Simulation summary

| Crystal | Space group | System | Theory | Average volume per atom [Å³ per atom] | observed |
|---|---|---|---|---|---|
| Br₂CuO₂Sr₂ | I4/mmm | - | PBE+D3(BJ) | 19.5 | volume = 19.50 Å³/atom (diffraction) |
| BaO₆PbSnTi | F4̄3m | +2.4% [001] uniaxial strain | GGA-PBE | 13.7 | - |